| crystal | symmetry | case | method | remark | result | experimental value |
|---|---|---|---|---|---|---|
| ScZnAlC₂ | P4̄m2, no. 115 | - | r2SCAN | - | calculated min. direct gap 0.888 eV | - |
| YScO₃ | P3m1, no. 156 | - | PBEsol | - | E_form -3.58 eV atom⁻¹ | - |
| LaBiAl₂O₆ | Imm2, no. 44 | - | PBE | doubtful: it includes the strain energy of another functional's geometry | E_form -2.70 eV atom⁻¹ | - |
| ThP₂C | R3̄m, no. 166 | on the lattice of ThB2C | r2SCAN | - | mean NN distance 1.787 Å; mean first-shell distance at the P site 1.513 Å | - |
| FeNi₄S₈ | R3̄m, no. 166 | - | PET-OMat-S (machine-learned potential) | - | atomic volume 16.3 A^3/atom | - |
| Sm₂FeB₄ | Ibam, no. 72 | - | PBE | - | E_form 0.06 eV atom⁻¹ | - |
| GeSb2Se2Te2 | - | sheet, +2% uniaxial strain in its plane, at right angles to a shortest lattice vector | rVV10 | doubtful: the gap is so narrow that the bands may be inverted | electron effective mass m* 0.11 m_e | - |
| Ga2InB3N6 | R3 | at 3 GPa | HSE06 | - | calculated min. direct gap 2.983 eV | - |
| CuS | P4₂/mmc, no. 131 | +3% uniaxial strain along [110] | PW91 | - | D(E) averaged from about 0.2 eV below to about 0.2 eV above EF 0.390 states/eV per atom; mean magnitude of the group velocity on the Fermi surface 6.222 10⁵ m/s | - |
| ZrGe₃Si₂N₈ | C2, no. 5 | - | PET-MAD-S 1.6 (machine-learned potential) | without LO-TO splitting | highest-frequency Γ mode without LO–TO splitting 947 cm⁻¹ | - |
| ordered Ba₀.₅Sr₀.₅ZrO₃ | Amm2, no. 38 | - | r2SCAN | doubtful: it includes the strain energy of another functional's geometry | energy difference ΔE with respect to the Fm3̄m phase -3.26 meV per atom | - |
| GeSi7C8 | R3m | - | PBEsol | - | mh* (harmonic average over directions) 0.622 m_e | - |
| SrCaHf2O6 | Amm2 | - | rev-vdW-DF2 | - | electron effective mass m* 0.65 m_e | - |
| LiDyPd4 | F-43m | - | LDA | - | D(E) averaged from about 0.2 eV below to about 0.2 eV above EF 3.098 states/eV per atom; spin polarization P close to the Fermi level -80.51 %; largest atomic spin magnetic moment 4.699 μB | - |
| Li₂MnF₆ | P4₂/mnm, no. 136 | - | RPBE | doubtful | electron effective mass m* 3.50 m_e | - |
| HfO2 | Pca21 | - | PBE | - | unit-cell parameter a 5.267 Å; b-axis lattice constant 5.048 Å; c-axis lattice parameter 5.079 Å; theoretical density 10.35 g cm⁻³; mean NN distance 2.068 Å; minimum nearest-neighbour distance for Hf 2.040 Å | HfO2 (tetragonal, P42/nmc): density 10.01 g/cm³ (high-temperature phase) |
| TiS2 | P-3m1 | +3% biaxial strain in the (0001) plane | PBE+D3(BJ) | doubtful | D(E) averaged from about 0.2 eV below to about 0.2 eV above EF 0.143 states/eV per atom | - |
| Ag₂In₂GeS₆ | Cc, no. 9 | +2.25% shear strain between [010] and [001] | LDA | - | electron effective mass m* 0.16 m_e | - |
| AlB2-type ZrB2 | P6/mmm | -3.6% biaxial strain in the (0001) plane, other dimensions held | AM05 | - | D(E) averaged from about 0.2 eV below to about 0.2 eV above EF 0.091 states/eV per atom; energy relative to the unstrained structure 56.57 meV per atom; average in-plane normal stress (+ tensile, − compressive) -27.08 GPa | - |
| BaSnTi₂O₆ | Pmm2, no. 25 | - | PBE | - | atomic volume 15.2 A^3/atom | - |
| La₂YLuO₆ | P2₁/c, no. 14 | +3% biaxial strain in the (001) plane, other dimensions held | PBE | doubtful | energy relative to the unstrained structure 25.88 meV per atom | - |
| YPt₂Ga₂ | I4/mmm, no. 139 | -1.5% biaxial strain in the (110) plane | optB88-vdW | - | D(E) averaged from about 0.2 eV below to about 0.2 eV above EF 0.541 states/eV per atom | - |
| NbMoN₂ | Pmma, no. 51 | - | rev-vdW-DF2 | doubtful: it includes the strain energy of another functional's geometry | energy relative to the P3̄m1 ordering with 25% unlike pairs -6.266 meV per atom | - |
| SrLaGaO4 | I4mm | -1% uniaxial strain along [110] | PBEsol | - | wavenumber of the lowest-lying optical phonon at the Brillouin zone centre (negative if imaginary) 90.49 cm⁻¹; mean electronic dielectric constant ε∞ 4.522; zero-frequency electronic refractive index (directional average) 2.127 | unstrained SrLaGaO4 (tetragonal, I4/mmm): electronic permittivity 4.02 (along c, infrared reflectance); unstrained SrLaGaO4 (alloy, I4/mmm): refractive index 2.053 (along c, ellipsometry at 488 nm) |